How well do first-principles methods describe CsAuSe (Cmcm)?

### Volume
| source | value | notes |
|---|---|---|
| r2SCANh | 36.79 Å³/atom | calculated |
| vdW-DF-C09 | 32.15 Å³/atom | calculated |
| LAK | 38.16 Å³/atom | calculated |
| MACE-MPA-0 (machine-learned potential) | 38.82 Å³/atom | calculated |
| r2SCAN+D3(BJ) | 35.43 Å³/atom | calculated |
| TPSS | 39.07 Å³/atom | calculated |
| PBEsol | 35.35 Å³/atom | calculated |
| LDA | 32.86 Å³/atom | calculated |
| MS2 | 36.74 Å³/atom | calculated |
| r2SCAN | 36.89 Å³/atom | calculated |
| PBE | 39.45 Å³/atom | calculated |
| HSE06 | 38.4 Å³/atom | calculated |
| HSEsol | 35.54 Å³/atom | calculated |
| PET-OMAD-S (machine-learned potential) | 35.07 Å³/atom | calculated |
| measured | 35.34 Å³/atom | diffraction |